Calculated properties

* Pd, film with its surfaces parallel to the (111) planes, with a thickness of about 11 Å: MS2 calculated E_gap 0.00 eV
* Hf3S5Se in Cm: HSE06@PBE calculated E_gap 1.60 eV; vs measured: Hf3S5Se (alloy, P-3m1): band gap 1.73 eV (300 K, optical absorption edge)
* wurtzite AlAs(10-10) surface, thickness t = 7.0 Å: HSE06@PBE calculated E_gap 2.36 eV; vs measured: bulk AlAs (cubic, F-43m): band gap 2.16 eV (indirect)
* Al2NP(11-20) surface in R3m, no. 160, thickness t = 8.6 Å: PBE calculated E_gap 0.68 eV
* MoSiC2 in P63mc, (11-20) surface, 7.8 Å film: PBE calculated E_gap 0.00 eV
* BiSbSe3 in Cm, no. 8, 2D form, 1 layer thick: HSE06@PBE calculated E_gap 1.44 eV
* BaMg2Pb2(100) surface in P4/nmm, no. 129, thickness t = 7.4 Å: PBEsol calculated E_gap 0.00 eV
* Fe3Co2Ni in P2/m: BLYP calculated E_gap 0.00 eV
* 3C-SiC in F-43m: HSE06 calculated E_gap 2.25 eV; vs measured: band gap 2.3 eV
* In3PAsSb in Imm2, (010) surface, 8.7 Å film: PBEsol+D3(BJ) calculated E_gap 0.73 eV
* delafossite LaCuO2(11-20) surface, thickness t = 9.6 Å: PBE calculated E_gap 1.92 eV
* AlInN2 in R3m, (11-20) surface, 4.9 Å film: PBEsol calculated E_gap 0.52 eV; vs measured: Al0.5In0.5N (alloy, wurtzite, P63mc): optical gap 2.56 eV (film, sputtered on sapphire, degenerate n-type 10^20-10^21 cm-3, Burstein-Moss shifted)
* MgGeN2(11-20) surface in P3m1, no. 156, thickness t = 9.6 Å: HSE06 calculated E_gap 1.97 eV; vs measured: MgGeN2 (Pna21): band gap 4.28 eV (film, optical transmittance)
* stishovite (SiO2) in P42/mnm, (100) surface, 6.3 Å film: HSE06@PBE calculated E_gap 6.47 eV; vs measured: bulk SiO2 (P42/mnm): optical gap 8.75 eV (single crystal, 290 K, optical absorption threshold)
* ordered In0.5Ga0.5S in R3m, no. 160, 2D form, 3L: LDA calculated E_gap 1.00 eV
* hexagonal GeO2(0001) surface, thickness t = 7.7 Å: HSE06@PBE calculated E_gap 4.32 eV; vs measured: bulk GeO2 (hexagonal, quartz type, P3121): band gap 6.6 eV